First-principles data

1. LuBiMg2O6 (space group R3): HSE06 hybrid DFT calculated minimum vertical gap between the valence and conduction bands 3.39 eV
2. ZrCuSi (space group Pnma, no. 62), elements: metals: r2SCAN meta-GGA minimum swap energy ΔE_swap over pairs of unlike atoms 1.25 eV
3. CuS₂O₇ (space group C2/c, no. 15): r2SCAN+U+rVV10 heat of formation -1.30 eV per atom
4. sulvanite-type Cu₃TaTe₄(100) surface: r2SCAN+rVV10 (remark: may be polar) E_surf 0.68 J m-2
5. MnPt(101) surface (space group P4/mmm, no. 123): r2SCAN meta-GGA E_surf 1.76 J m-2
6. Sm₃Ru₂GaGe₂ (space group Cmcm, no. 63): r2SCAN meta-GGA (remark: 4f moments left out) magnetic moment 0.00 μ_B/atom
7. VMoO₂ (space group Pc, no. 7): r2SCAN+U largest atomic magnetic moment 2.03 μ_B, μ0M 0.00 T, magnetic energy difference ΔE = E_other − EFM (lowest-energy other order) -341 meV per magnetic atom
8. PdAl (space group P213), (201) surface: r2SCAN meta-GGA workfunction 4.77 eV
9. HoRh₂P₂ (space group I4/mmm, no. 139): r2SCAN meta-GGA heat of formation -1.20 eV per atom
10. Sr7LaMnNb15O48 (space group P1): r2SCAN meta-GGA heat of formation -3.10 eV per atom
11. Cu₂GaAlSe₂S₂ (space group C2, no. 5): HSE06 hybrid DFT calculated minimum vertical gap between the valence and conduction bands 2.22 eV, calculated SOC-corrected band gap 2.20 eV
12. Au (space group P63/mmc): r2SCAN+rVV10 bulk elastic modulus 88 GPa; vs experiment: Au (fcc, Fm-3m): bulk modulus = 180 GPa
13. Sr3Ge7Si5O27 (space group P1): HSE06 hybrid DFT magnetic moment 0.00 μ_B/atom
14. Zr₂Ti₂N₃ (space group C2/m, no. 12): r2SCAN meta-GGA magnetic moment 0.00 μ_B/atom
15. Li₃InN₂ (space group Ia-3, no. 206): HSE06 hybrid DFT calculated band gap 2.28 eV
16. C14 Laves phase ErRe₂: r2SCAN meta-GGA (remark: 4f levels left out) calculated band gap 0.00 eV
17. Cs₃Sr₂F₇ (space group I4/mmm, no. 139): r2SCAN+rVV10 density 4.36 g/cm3, cohesive energy 4.61 eV per atom
18. KGa3O5 (space group P212121): HSE06 hybrid DFT calculated minimum vertical gap between the valence and conduction bands 4.27 eV, calculated SOC-corrected band gap 4.27 eV
19. Ag₃CuAl₄Si₄S₁₆(110) surface (space group P-4, no. 81), slab: large: the study of adsorption in HSE06+D4 (starting from r2SCAN's structures) (remark: on one of two sides that nearly tie) CO adsorption energy (HSE06+D4) -0.81 eV
20. ZnIn2SnSb4 (space group I-42m), (102) surface: r2SCAN+rVV10 ionization potential (IP) 4.69 eV
21. Y₇Sc₄VN₁₂ (space group Cm, no. 8): r2SCANh heat of formation -1.91 eV per atom
22. ordered Ba₀.₅Sr₀.₅C₂ (space group C2, no. 5): r2SCAN meta-GGA density 3.56 g/cm3, signed distance to the hull of all other phases (positive above) 46 meV/atom, cohesive energy 5.82 eV per atom
23. π-GdBO₃ (space group C2/c, no. 15): r2SCAN meta-GGA bulk elastic modulus 171 GPa; vs experiment: GdBO3 (monoclinic pseudo-vaterite, C2/c): bulk modulus = 170 GPa (nanostructure, 300 K, synchrotron powder XRD in diamond anvil cell)
24. Hf₂NiSb₂ (space group I-42d, no. 122): HSE06 hybrid DFT calculated band gap 0.00 eV